DFT results

HSE06@PBE gives the (001) surface of GeSiN2O (P21) (19.2 Å film) an ionization energy of 7.5 eV.
r2SCAN+rVV10 gives the (100) surface of AgInCuSn (Pmn21) (6.2 Å film) (remark: doubtful) a DOS within ~0.2 eV of E_F of 0.391 states/eV per atom.
HSE06@PBE predicts that a (110)-oriented surface of zinc-blende gallium(III) arsenide (4.1 Å film) has an ionization energy of 5.6 eV. In the lab, it shows an ionisation energy of 5.5 eV (zinc blende, single crystal, (110) face, cleaved in UHV).
HSE06 predicts that cubic perovskite RbZnF3 (Pm-3m) has a calculated E_gap of 6.0 eV.
WC gives ordered Mg₀.₅Zn₀.₅O (P3m1) (remark: doubtful: it includes the strain energy of another functional's geometry) a formation enthalpy of -2.1 eV/atom.
rev-vdW-DF2 predicts that BN (P-6m2) has a lattice parameter along the a axis of 2.512 angstrom, a c of 6.518 angstrom, a mass per unit volume of 2.313 g/cm3, a mean nearest-neighbour (NN) spacing of 1.450 angstrom and a mean interlayer spacing ⟨d⟩ of 3.259 angstrom. Experimentally, it has a = 2.504, c = 6.674 Å (α-BN, graphite type). Experimentally, BN (phase not stated) has a density of 2.27 g/cm³ (theoretical density).
LDA predicts that Fe at the Ir position (Fe(Ir)) in PdCoIr₂Si₈ (palladium cobalt iridium silicide) (Cmmm) (1 in 4) has a lattice parameter along the a axis of 7.894 angstrom, a unit cell dimension b of 10.94 angstrom, a c of 3.896 angstrom, an average nearest-neighbor distance at the 8-coordinate dopant site of 2.302 angstrom and a relative change in mean atomic volume of -2.501 %.
PBE predicts that Zr₂CoP (zirconium cobalt phosphide) (P2₁/m) has a cell volume per atom of 17 A^3/atom.
PBEsol gives NbTaYLaO₈ (C2) an average distance from Nb to its 4 nearest neighbors of 1.888 angstrom and an average distance from Ta to its 4 nearest neighbors of 1.909 angstrom.
PBEsol predicts that SbTaO4 (Pc) has a polycrystalline shear wave velocity of 2.601 km s⁻¹ and a Θ_D (elastic) of 362.2 K.
r2SCAN predicts that a neutral Sn-on-Cu antisite in NiAs-type SnCu (P63/mmc) (32-atom cell) has an average outward displacement of the defect's nearest neighbors of 0.178 angstrom and a displacement d_max of the most displaced host atom of 0.220 angstrom.
PBE predicts that a (100)-oriented surface of Nb₂CN (Imm2) (4.5 Å film) has a mean nearest-neighbour (NN) spacing of 2.102 angstrom, a film thickness (nucleus to nucleus) of 2.790 angstrom and a minimum nearest-neighbour distance of 2.034 angstrom.
SevenNet-l3i5 (machine-learned potential) predicts that GeS₂O₆ (P2₁/c) has a cell volume per atom of 14 A^3/atom.
PET-MAD-S 1.6 (machine-learned potential) gives a (100)-oriented surface of ε-SnAg₃ (Pmmn) (4.9 Å film) a surface energy γ of 0.7 J m⁻².
PET-MAD-S 1.6 (machine-learned potential) predicts that the neutral Cu vacancy (V(Cu)) (site 2 of 2) in Rh-Pt-Cu compound RhPtCu₆ (P6̄m2) (24-atom cell, from the pure elements) has a formation energy of 1.3 eV.
PET-MAD-S 1.6 (machine-learned potential) predicts that the W-Al-Bi compound WAlBi (I4mm) has a cell volume per atom of 19 A^3/atom.
PBEsol predicts that RbO (Immm) has a cell volume per atom of 22 A^3/atom.
rev-vdW-DF2 gives the neutral Se vacancy (V(Se)) (site 2 of 3) in PtZrSe₃Te (P3m1) (24-atom cell, from the pure elements) a formation energy of 1.9 eV.
WC gives a (0001)-oriented surface of hexagonal close-packed yttrium (16.7 Å film) a vacuum work function of 3.3 eV. In the lab, Y (hcp, P63/mmc) shows a work function of 3.1 eV (polycrystal).
PBE gives alpha-Sn (Fd-3m) a DOS within ~0.4 eV of E_F of 0.106 states/eV per atom, an isotropic shear modulus μ (Hill approximation) of 20.54 GPa, a Young's modulus (Voigt–Reuss–Hill average) of 51.74 GPa, an elastic constant C11 of 55.15 GPa, an elastic constant C12 of 26.24 GPa and an elastic constant C44 of 25.99 GPa. Measurements on it find a C11 of 69 GPa (inelastic neutron scattering), a C12 of 29.3 GPa (inelastic neutron scattering) and a C44 of 36 GPa (gray tin (α), single crystal). Measurements on Sn (I41/amd) find a shear modulus of 18.4 GPa (cast) and a Young's modulus of 44.3 GPa (298 K, commercially pure).
r2SCAN+SOC predicts that a (100)-oriented surface of MoW₂Ge₂Si₄ (Fmm2) (9.2 Å film) (remark: doubtful: it includes the strain energy of another functional's geometry) has a surface energy γ of 2.1 J m⁻².
LAK predicts that a (010)-oriented surface of Bi₃SbSeTe₅ (Cm) (8.6 Å film) has a calculated minimum direct energy gap of 0.614 eV.
PET-MAD-S 1.6 (machine-learned potential) gives Hf3ZrCN3 (Cm) a cell volume per atom of 12 A^3/atom.
PBEsol gives the Pt-Pd compound Pt₂Pd₃ (C2/m) (remark: doubtful) a DOS within ~0.4 eV of E_F of 1.592 states/eV per atom.
PBEsol gives a neutral Ge vacancy in Si2CGe (R3m) (28-atom cell) a DOS within ~0.4 eV of E_F of 0.165 states/eV per atom.
revTPSS predicts that a freestanding sheet of GeCrTe₃ has a CBM depth below vacuum of 4.6 eV.
PBEsol predicts that a (100)-oriented surface of Mn-Fe-Co compound Mn₂Fe₂Co (C2/m) (5.7 Å film) has a vacuum work function of 4.2 eV.
r2SCAN gives a freestanding sheet of alpha-lead monoxide (P4/nmm) (3 layers) an ionization energy of 4.4 eV.
WC predicts that a (11-20) film of AuAg (about 9 Å thick ({110} on the underlying cubic axes)) has a DOS within ~0.2 eV of E_F of 0.323 states/eV per atom.
LDA gives Hf at the Ti position (Hf(Ti)) in Ti₂Nb₃N₅ (titanium niobium nitride) (P6̄m2) (16.7% Hf) a lattice parameter along the a axis of 2.908 angstrom, a c of 13.90 angstrom, an average nearest-neighbor distance at the 6-coordinate dopant site of 2.197 angstrom and a relative change in mean atomic volume of 1.340 %.
LDA gives a freestanding sheet of GeC (germanium carbide) (P6₃/mmc) (1 layer) a cleaving energy of 0.2 J m⁻².
HSE06@PBE gives a (110)-oriented surface of tetragonal lithium metaborate (6.0 Å film) a calculated E_gap of 7.0 eV. When bulk LiBO2 (P21/c) is measured, the optical gap is 7.56 eV (vacuum-UV transmission cutoff).